First-principles data

GeBi2Te4 (C2/m); r2SCAN+rVV10; unit-cell parameter a: 7.515 Å; length of lattice vector b: 4.337 Å; unit cell dimension c: 14.24 Å; ρ$_{calc}$: 7.276 g/cm^3; average distance from each atom to its closest neighbor: 3.029 Å; mean interatomic distance between bismuth and its 6 nearest neighbouring atoms: 3.159 Å; vs measured: GeBi2Te4 (hexagonal, R-3m): density = 7.54 g/cm³
CuTi$_6$Te$_2$ (P$\bar{6}$2m); r2SCAN; E$_{form}$: -0.4 eV/atom
CuAgIrY$_3$Mg$_3$ (P3), neutral Mg-on-Y antisite defect ($\mathrm{Mg_{Y}}$), 27-atom cell, from the pure elements; AM05 (remark: doubtful: it includes the strain energy of another functional's geometry); energy of formation: 0.9 eV
monoclinic TaBiBa$_2$O$_6$, As at the Bi position ($\mathrm{As_{Bi}}$), 1 in 4; HSE06 (remark: doubtful: it includes the strain energy of another functional's geometry); energy of substitution: -0.6 eV
Mg$_5$STe$_4$ (I$\bar{4}$m2), (100) surface, 9.0 Å film; HSEsol (remark: doubtful: the cells may differ in a second way, such as a distortion that only some of them made, so their differences needn't come from the stated change); calculated band gap E$_g$: 3.1 eV
Ag$_4$YLa$_5$ (P4/mmm); optB88-vdW (remark: doubtful: it includes the strain energy of another functional's geometry); E$_{form}$: -0.2 eV/atom
GeO$_2$ (C2/m), (001) surface, 10.5 Å film; LDA; electron affinity: 5.9 eV
Cu$_2$Ag$_2$Ba$_2$Se$_3$S (Cm); PBEsol (remark: doubtful); direction-averaged optical dielectric constant: 9.036; zero-frequency electronic refractive index (directional average): 3.006
CuHf$_3$C (Cmcm), (110) surface, 12.6 Å film; PBEsol; E$_{vac}$ − E$_F$: 3.2 eV
Ge4SSe3 (Cmc21); r2SCAN+rVV10; directionally averaged hole effective mass (harmonic mean): 1.095 m_e
Au$_2$Zr, (100) surface slab, about 7 Å thick, with Ag for the outermost Au; PBEsol; average distance from each atom to its closest neighbor: 2.772 Å; vertical distance between the top and bottom atoms: 5.287 Å; separation between a replacement atom and the closest atom in the rest of the thin film: 2.827 Å
LiO (C2/m), Mg at the Li position ($\mathrm{Mg_{Li}}$), 12.5% Mg; RS-DDH; calculated maximum gap around the Fermi energy: 4.893 eV; calculated occupied-unoccupied gap: 4.893 eV; total magnetic moment per cell: 1 μB; maximum local spin moment: 0.516 μB; vs measured: undoped LiO (P63/mmc): optical gap = 3.0 eV (powder, 295 K, UV/Vis diffuse reflectance)